DFT results

Formula & Space group & Case & lab value & Method & Calculated bandgap [eV] \\
\hline
tetragonal CaPtPdGe2 & I-4m2, No. 119 & - & - & HSE12 & 0.0 \\
(11-20) rhombohedral CsBr3 surface & R-3m, No. 166 & film 9.6 angstroms in thickness & - & HISS+SOC & 3.3 \\
(001) orthorhombic Fe6AlSi5 surface & Immm, No. 71 & film 5.8 angstroms in thickness & - & LDA & 0.0 \\
Sc2Se & - & (100) film, about 7 Å thick, with In for the outermost Sc & - & r2SCAN & 0.0 \\
(10-10) hexagonal Hf2RuAl3 surface & P6_3/mmc, No. 194 & film 4.5 angstroms in thickness & - & vdW-DF-cx & 0.0 \\
orthorhombic ScNb2B4 & Immm, No. 71 & - & - & HISS & 0.0 \\
HfV2O6 & C2/m & (110) surface, 9.7 Å film & - & HISS & 4.1 \\
Ni3Sn2 & R-3m & (10-11) surface, 8.8 Å film & - & HSE06 & 0.0 \\
CdAlInO4 & Imma & - & - & sX-LDA & 2.9 \\
(100) tetragonal Cs2MgCl4 surface & I4/mmm, No. 139 & film 10.1 angstroms in thickness & - & N12-SX & 5.3 \\
(100) orthorhombic ScNiSi3 surface & Cmmm, No. 65 & film 3.8 angstroms in thickness & - & HSE06 & 0.0 \\
Rb2PdBr4Cl2 & I4/mmm & - & - & HSE06 & 1.6 \\
(11-20) hexagonal MnCuGa surface & P-6m2, No. 187 & film 10.2 angstroms in thickness & - & HSEsol & 0.0 \\
Hg4Zn2Se3Te3 & Cm & - & - & HSE06 & 0.0 \\
orthorhombic ordered In0.75Ga0.25P0.75Sb0.25 & Amm2, No. 38 & - & - & r2SCAN & 0.5 \\
(100) alpha-V2O5 surface & - & film 3.5 angstroms in thickness & bulk V2O5 (Pmmn): band gap 2.23 eV & vdW-DF3-opt2 & 2.5 \\
GaAlNP & Pmc21 & - & - & OFR2 & 0.3 \\
(001) monoclinic NaO4I surface & C2/c, No. 15 & film 8.8 angstroms in thickness & - & HSE06 & 4.2 \\
(11-20) rhombohedral TiV2C2 surface & R-3m, No. 166 & film 10.3 angstroms in thickness & - & r2SCAN+D3(BJ) & 0.0 \\
CaAuZn2 & - & (010)-cut slab, about 10 Å thick, orientation given in the ordered crystal's axes, with lithium in place of the outermost calcium & - & BEEF-vdW & 0.0 \\
(100) tetragonal SrNbO3 surface & - & film 5.7 angstroms in thickness & - & r2SCAN & 0.0 \\
(110) cubic Nb3Cr surface & Fm-3m, No. 225 & film 11.2 angstroms in thickness & - & HISS & 0.0 \\
HfTi2S6 & C2/m & - & - & HSE06+D3(BJ) & 1.0 \\
cubic RhAsS & P2_13, No. 198 & - & RhAsS (phase not stated): band gap 1.2 eV & HSE06 & 1.9 \\
tetragonal Pt4NiPd3Au4Ga4 & I4mm, No. 107 & - & - & HSE12s & 0.0 \\
cubic Mg2Sc6N & Fm-3m, No. 225 & - & - & HISS & 0.0 \\
BiF2Cl & - & (001)-cut slab, roughly 14 angstroms thick, using the ordered phase's crystallographic axes & - & HSE06 & 4.5 \\
MoSSe & Pmma & - & MoSSe (Janus 1H monolayer, P3m1): optical gap 1.75 eV (monolayer, 77 K, photoluminescence) & HSE06+D3 & 1.4 \\
(101) tetragonal Nb5Mo4Fe surface & P4/mmm, No. 123 & film 9.3 angstroms in thickness & - & HSE06 & 0.0 \\
rhombohedral FeCu2Al4 & R-3m, No. 166 & - & - & HSE06 & 0.0 \\
(11-20) hexagonal BaPdP surface & P-6m2, No. 187 & film 10.4 angstroms in thickness & - & sX-LDA & 0.0 \\
BaTiO3 & P21/m & - & BaTiO3 (P4mm): band gap 3.3 eV (n-type) & PBEsol & 3.7 \\